Calculations on Li5BO4 in Pmmn with r²SCAN+rVV10 yield a mean atomic volume of 7.9 Å3/atom.
With HSEsol, we obtain for elpasolite BiCs2F6Na in Fm-3m, no. 225 a mean atomic volume of 18.9 Å3/atom. When it is measured, the volume is 19.40 Å³/atom (diffraction).
With DFT (r2SCAN), we obtain for SrFe2OS2 in Pmmn a mean atomic volume of 18.7 Å3/atom.
Calculations on PbTe2F10 in P-4m2 with DFT (r2SCAN) yield a mean atomic volume of 16.4 Å3/atom.
Calculations on BaTl2 in P63/mmc with DFT (PBE) yield a mean atomic volume of 35.9 Å3/atom.
Calculations on Ca2CrO4 in Cmce with r²SCAN+U yield a mean atomic volume of 11.6 Å3/atom.
Calculations on CrK2O3 in Cmc2_1, no. 36 with r²SCAN+U yield a mean atomic volume of 18.2 Å3/atom.
Calculations on Ir2SiS3 in P21 with DFT (r2SCAN) yield a mean atomic volume of 15.4 Å3/atom.
Calculations on AsCsMn in P4/nmm, no. 129 with DFT (PBE) yield a mean atomic volume of 37.7 Å3/atom.
With r²SCAN+U, we obtain for CrO3V in R-3, no. 148 a mean atomic volume of 9.9 Å3/atom.
With DFT (r2SCAN), we obtain for In5LaRu in P4/mmm, no. 123 a mean atomic volume of 24.3 Å3/atom.
Calculations on F5Mn2 in C2/c, no. 15 with PBE+U yield a mean atomic volume of 17.7 Å3/atom.
Calculations on I2MgO7 in P1, no. 1 with DFT (r2SCAN) yield a mean atomic volume of 13.9 Å3/atom.
With DFT (r2SCAN), we obtain for Ge2Lu2Sc in P4/mbm, no. 127 a mean atomic volume of 21.5 Å3/atom.
With DFT (r2SCAN), we obtain for F4MoRb in Cmc2_1, no. 36 a mean atomic volume of 17.6 Å3/atom.
With DFT (r2SCAN), we obtain for cubic O3PbV a mean atomic volume of 11.6 Å3/atom. Experiment gives O3PbV (P4mm) a volume of 13.49 Å³/atom (293 K, diffraction).
With DFT (PBE), we obtain for lithium potassium molybdate in P6_3, no. 173 a mean atomic volume of 18.3 Å3/atom.
With DFT (r2SCAN), we obtain for As4Li3V4 in P4mm, no. 99 a mean atomic volume of 17.8 Å3/atom.
With DFT (r2SCAN), we obtain for CaMgCu2As2 in P21/m a mean atomic volume of 17.9 Å3/atom.
Calculations on CaMn3CoB in P6/mmm with DFT (r2SCAN) yield a mean atomic volume of 14.6 Å3/atom.
With r²SCAN+rVV10, we obtain for Br6Li2Tc in P-31m, no. 162 a mean atomic volume of 24.2 Å3/atom.
Calculations on Ag2CsPS4 in C2, no. 5 with r²SCAN+rVV10 yield a mean atomic volume of 24.8 Å3/atom.
With DFT (r2SCAN), we obtain for Lu2O6PbTi in P2_1/m, no. 11 a mean atomic volume of 14.6 Å3/atom.
Calculations on AsBa2 in P-3m1, no. 164 with r²SCAN+rVV10 yield a mean atomic volume of 52.7 Å3/atom. Experimentally, AsBa2 (I4/mmm) has a volume of 38.07 Å³/atom (diffraction).